Computed values

In4PTe3 [Pm-3m, #221] by DFT (LDA) -> volume 26 Å³ per atom
Mg2TaN3 [C2/m, #12] by AM05 -> mean electron effective mass 0.38 electron masses
ThNI [P4/nmm, #129] by HSE06+D3(BJ) -> lowest optical phonon at the zone centre (negative if imaginary) 69.15 cm⁻¹
NbW3 [P4/mmm] by r2SCAN+rVV10 -> density of states within about 0.2 eV of the Fermi level 0.348 states/eV per atom, mean Fermi velocity 8.254 10⁵ m/s
Sr6Bi3IBr2 [C2/m, #12], (001)-plane biaxial strain: +4.5%, cell clamped out of plane by DD-RSH-CAM -> theoretical smallest direct gap 1.707 eV
Sc2SiO5 [Cmc21] by DFT-r2SCAN (remark: without LO-TO splitting) -> highest zone-center phonon frequency 1019 cm⁻¹
MgTa2Ti [P4/mmm, #123] by DFT-r2SCAN -> theoretical band gap 0.0 eV
NaScTe2 [P63/mmc, #194] by DFT-r2SCAN -> static dielectric constant 17
V8Au [I4/mmm, #139], (001)-plane biaxial strain: +2%, cell clamped out of plane by r2SCAN+SOC -> density of states within about 0.2 eV of the Fermi level 1.016 states/eV per atom
Ga3AlAs3Sb [R3m, #160] by DFT-r2SCAN -> theoretical smallest direct gap 0.317 eV
RbAsS2 [Cc, #9], (010) biaxial strain, ε = +2% by SCAN+rVV10 -> energy relative to the unstrained cell 3.169 meV/atom, mean in-plane stress, positive in tension 0.847 GPa
PdAl2 [P-62m, #189] by DFT (LDA) -> volume 15 Å³ per atom
YIn2Sc3O6 [C2/m] by DFT-PBEsol -> longitudinal speed of sound in a polycrystal 6.067 km/s, transverse speed of sound in a polycrystal 3.047 km/s, elastic Debye temperature 407.2 K
Ba2YO3F [P4/nmm, #129] by DFT-HSE06 -> lattice constant a 4.367 Å, lattice constant c 13.63 Å, density 5.501 g/cm³, mean distance to the nearest neighbour 2.347 Å
Ti3ZnB4 [Pmmm, #47] by DFT-r2SCAN -> volume 10 Å³ per atom
Zn3InAlS6 [R3, #146] by DFT-PBEsol -> volume 21 Å³ per atom
CuS2Cl [C2221] by r2SCAN+D3(BJ) -> hole mass (harmonic mean over directions) 1.220 m_e, highest zone-centre vibration of the computed cell 665.4 cm⁻¹
MgTe [R-3m, #166] by rev-vdW-DF2 -> lowest optical phonon at the zone centre (negative if imaginary) 60.37 cm⁻¹
Cd2Zn3Te5 [I-4m2, #119], shear strain of +2.4% between the [100] and [001] directions by MACE-MPA-0 (machine-learned potential) -> lowest optical phonon at the zone centre (negative if imaginary) 30.32 cm⁻¹
Sb4SeTe5 [R-3m] by vdW-DF3-opt1 -> theoretical band gap 0.0 eV
Na3TeF [Pm-3m, #221], (001) biaxial strain, ε = -0.8% by DFT-r2SCAN -> lowest optical phonon at the zone centre (negative if imaginary) 114.1 cm⁻¹
ScIrGa5 [P4/mmm, #123] by HISS -> volume 17 Å³ per atom
MgZnO2 [P4/mmm, #123], uniaxially strained by -0.5% along [110] by DFT-r2SCAN -> volume 10 Å³ per atom
LiCd2GaS4 [I-42m], on the lattice of LiZn2GaS4 by DFT-HSE06 -> theoretical band gap 3.5 eV
Ta2VFeCo2 [C2/m, #12] by DFT-PBEsol (remark: without LO-TO splitting) -> highest zone-center phonon frequency 344 cm⁻¹
MgAg3B [P63/mmc, #194] by DFT-PBEsol (remark: without LO-TO splitting) -> highest zone-center phonon frequency 471 cm⁻¹
LaMg2Si2 [I4/mmm, #139] by vdW-DF -> density of states within about 0.2 eV of the Fermi level 0.473 states/eV per atom
rhombohedral BaTiO3, (10-10) biaxial strain, ε = +1% by DFT-PBEsol (remark: without LO-TO splitting) -> highest zone-center phonon frequency 525 cm⁻¹ [experiment: unstrained BaTiO3 (R3m): highest zone-centre phonon = 522 cm⁻¹ (single crystal, Raman scattering)]
ScInNb2S8 [P2] by DFT-PBEsol -> formation energy -0.9 eV per atom
GaAlAs2 [P3m1, #156], (0001) biaxial strain, ε = +1% by DFT-r2SCAN -> volume 23 Å³ per atom
Zr4Ti2O3 [C2/m, #12] by SCAN -> density of states within about 0.4 eV of the Fermi level 0.346 states/eV per atom
WMo2S2Se4 [Cm, #8] by HSE06+D3(BJ) -> formation energy -0.8 eV per atom